Computed values

Calculations on Fe2Ge3 (P-4c2, no. 116) with HSE06 yield a spin moment of Fe of 2.74 μB.
With HSE06, we obtain for rutile FeF2 a spin moment of Fe of 3.45 μB. Measurements on FeF2 (P42/mnm) find an ordered moment of 3.93 μB (rutile, single crystal, for Fe, high-energy nonresonant magnetic x-ray diffraction).
Calculations on C14 Fe2Sc with r2SCAN yield a spin moment of Fe of 2.48 μB.
Calculations on FePS3 (C2/m, no. 12) with PBE+U yield a spin moment of Fe of 3.50 μB. Experiment gives it an ordered moment of 4.52 μB (monoclinic layered, single crystal, for Fe, 2 K, single-crystal neutron diffraction).
Calculations on Ca2Fe2O5 (Pnma) with LDA yield a spin moment of Fe of 2.97 μB. Measurements on Ca2Fe2O5 (Pnma) find an ordered moment of 4.5 μB (for Fe, 4.2 K).
With r2SCAN+D3, we obtain for PbO-type FeSe a spin moment of Fe of 3.05 μB.
Calculations on orthorhombic FeLaO3 with HSE06+D3 yield a spin moment of Fe of 3.96 μB. In experiments on it, the ordered moment is 4.6 μB (for Fe).
With r2SCAN+U, we obtain for Fe5Y3O12 garnet a spin moment of Fe of 3.98 μB. Experimentally, Fe5Y3O12 (Ia-3d) has an ordered moment of 3.75 μB (garnet, for Fe, octahedral (a) site, polarized neutron diffraction).
Calculations on FeO (Fm-3m, no. 225) with revPBE yield a spin moment of Fe of 3.37 μB. In experiments on it, the ordered moment is 4.03 μB (for Fe, for the composition Fe₀.₉₉O, at 8 K, by neutron diffraction, on a powder).
Calculations on FeLa4Sb2Se10 (Pbcm, no. 57) with r2SCAN0 yield a spin moment of Fe of 3.50 μB.
Calculations on FeSb2O4 (P42/mbc) with BEEF-vdW yield a spin moment of Fe of 3.39 μB. Experiment gives it an ordered moment of 3.8 μB (for Fe, roughly, at 4.2 K, by neutron diffraction, on a powder).
With HSEsol, we obtain for B20 FeGe (P213) a spin moment of Fe of 2.77 μB. Experiment gives it an ordered moment of 1 μB (for Fe).
Calculations on Al2FeO4 spinel with vdW-DF-cx yield a spin moment of Fe of 3.13 μB.
With rev-vdW-DF2, we obtain for beta-FeNaO2 a spin moment of Fe of 3.20 μB. In experiments on FeNaO2 (Pna21), the ordered moment is 4.2 μB (β, for Fe, 290 K).
Calculations on FeOCl (Pmmn, no. 59) with r2SCAN0 yield a spin moment of Fe of 4.02 μB.
With r2SCAN+D4, we obtain for tetragonal FeTe a spin moment of Fe of 3.08 μB. As measured, it has an ordered moment of 2 μB (for Fe, approximate, slightly off-stoichiometric).